Computed values

Crystal; Space group; System; Functional; Remark; Result; lab value
(110) face of CsCl-type IrAl with an isolated Cl adatom in each surface cell; -; 101 Å² surface cell; PBEsol + spin-orbit coupling + Boltzmann transport; "the same calculation in r2SCAN missed its lab check on pure metals; a wider cell would probably scatter more"; "diffuse scattering fraction 1 - p (0 for specular scattering) 0.270; resistivity size-effect coefficient per surface, Δρ × t, thick-film limit, average over current directions 11.73 μΩ cm nm; resistivity size-effect coefficient per surface, Δρ × t, thick-film limit, transport along [001] 5.13 μΩ cm nm; resistivity size-effect coefficient per surface, Δρ × t, thick-film limit, transport along [1-10] 18.16 μΩ cm nm; diffuse surface scattering cross section per defect 7.8 Å²; rise in ρd above the clean-surface value, normalised to one defect per nm² 3.37 μΩ cm nm"; -
antipolar orthorhombic (Pbca) HfO2 with Si on 12.5% of the cation sites, with the dopants filling adjacent cation planes in turn, normal to the polar phase's a axis; -; stress-free, Hf28Si4O64 cell; HSE06 on r2SCAN+rVV10 geometries; not checked against measurements; energy relative to the polar orthorhombic Pca2_1 phase 53.6 meV per formula unit; -
rock salt Ga0.75Sc0.25N with compensating vacancies on 2.08% of the cation sites and compensating vacancies on 2.08% of the N sites; -; stress-free, one quasi-random Ga35Sc12N47 cell; PBEsol; -; a 4.299 Å; -
nitrogen dangling bond with two Si back-bond neighbors near the interface between nitrided SiO2 and Si(110); -; 0.2 Å into the Si from interface 2, Fermi level at the VBM of Si, against H2 molecules; r²SCAN; "one site in one model; the defect moves or rebonds away from this site; not checked against measurements"; "E_form(q = +1) with respect to the H-passivated site 0.68 eV; E_form(q = 0) with respect to the H-passivated site 1.01 eV"; -
rearranged form of bare β-Si3N4(0001); -; recoil ejection of N from the surface, kick along the outward normal to the N atom, which has 3 N-Si bonds to the surface and lies 0.46 Å below the highest atom, 1.50 nm² cell at 0 K, one trajectory after a recoil of 11.79 eV; r2SCAN molecular dynamics; -; "peak restoring force on N 6.90 eV/Å; outward normal displacement of N at peak force 1.07 Å; polar ejection angle θ as the N clears the surface 56 °; parallel kinetic energy E_∥ of N on clearing the surface 0.77 eV; slab KE as N clears the surface 0.60 eV; largest displacement of any substrate atom when the nitrogen atom breaks free of the surface 0.51 Å"; -
gas-phase electron-impact dissociative ionization e + GaOCl → GaO⁺ + Cl + 2e; -; -; PBE0-D3(BJ)//ωB97X-D3(BJ); not checked against measurements; thermochemical reaction threshold ΔE(0 K) 13.41 eV; -
amorphous Al2O3 surface bearing 7.2 OH groups per nm²; -; "reaction [C3H7O]* + MoCl5 → Cl* + [C3H7O]MoCl4 at a full inhibitor layer of isopropanol (bound by iPrOH + OH* → C3H7O* + H2O; 3.6 per nm²), less one molecule per cell,, 1.11 nm² cell"; HSE06-D3(BJ)//r2SCAN+rVV10; "not checked against measurements; an unconfirmed saddle; one patch of a glass that a learned potential made; the slab has a lower form"; "transition-state energy relative to the separated reactants -0.97 eV; energy barrier with respect to the adsorbed state 0.04 eV"; -
CHCHCHCCH* + O* -> CHCCHCHC* + OH* on Ru (10-11); -; -; r2SCAN+rVV10//rev-vdW-DF2; the same calculation in rev-vdW-DF2 missed its lab check; E_a relative to separately adsorbed reactants 1.25 eV; -
CHCHCHCHCH adsorbed on the Si-terminated CoSi2(111) surface; -; -; RPBE//rev-vdW-DF2; the same calculation in rev-vdW-DF2 missed its lab check; formation energy ΔE_f with respect to gaseous CH4 and H2 6.99 eV; -
AlAs; F-43m; intrinsic stacking fault on (111); LDA on r2SCAN geometries; -; potential energy offset for electrons across the fault, cation-face side minus anion-face side 0.046 eV; -
elementary step Ir(cyclo[C(CH2)CHCHCHCH])(CHD)* → Ir(CHD)* + cyclo[C(CH2)CHCHCHCH]* over Ir(111); -; chd: 1,3-cyclohexadiene; RPBE//rev-vdW-DF2; this method puts whole depositions too far uphill; energy of reaction with all species adsorbed separately -0.86 eV; -
Cu (111), bare; -; "reaction Ru(dmbd)(CO)3 → Ru(dmbd)(CO)2* + CO* (Ru(dmbd)(CO)3 = tricarbonyl(2,3-dimethylbutadiene)ruthenium) at a full inhibitor layer of acetic acid (bound by AcOH → C2H3O2* + ½ H2; 6.7 per nm²), 1.48 nm² cell, gas at 10 Pa"; transition-state theory on optB88-vdW//r2SCAN+rVV10; "not checked against measurements; a higher saddle may lie on the way; a surface atom is drawn up, over an unknown barrier; from a constrained structure, not a true saddle; with estimated vibrations"; decadic logarithm of the rate coefficient in s⁻¹ for reaction out of the adsorbed state at 250 °C -8.1; -
cubic MgCu4In; F-43m; -; r²SCAN; -; lattice constant a 6.9857 Å; a = 7.059 Å (diffraction)
gaseous Si(OEt)3; -; name: triethoxosilicon; ωB97M-V//ωB97X-D3(BJ); -; "weight of Si-centered 3p orbitals in the relaxed anion's excess-electron orbital 39 %; weight of Si-centered 3s orbitals in the relaxed anion's excess-electron orbital 30 %; weight of O-centered 2p orbitals in the relaxed anion's excess-electron orbital 20 %; weight of C-centered 2p orbitals in the relaxed anion's excess-electron orbital 4 %; rms radius of the anion orbital holding the extra electron after geometry relaxation 1.8 Å"; -
TiN(111) surface with 1 ML of F at the lattice positions of the next N layer; -; bis(cyclopentadienyl)ruthenium adsorbed, 0.93 nm² cell; r2SCAN+rVV10; not checked against measurements; molecular adsorption energy (negative if bound) -0.50 eV; -
SnO2 (P42/mnm) with Mo on 6.25% of the Sn sites (1.7×10²¹ cm⁻³); -; periodic array of neutral dopants, at the undoped r2SCAN lattice, no spin-orbit coupling; TASK on r2SCAN geometries; not checked against measurements; "ΔE_VBM (doped minus undoped, host cores aligned) 0.001 eV; VBM spectral weight 100 %; Mo contribution to the valence band maximum 0.0 %; minority-minus-majority spin splitting of the valence band maximum (VBM) -0.004 eV; conduction-band shift ΔE_c relative to the undoped crystal, aligned at the host cores 0.219 eV; conduction-band-edge spectral weight after doping 94 %"; -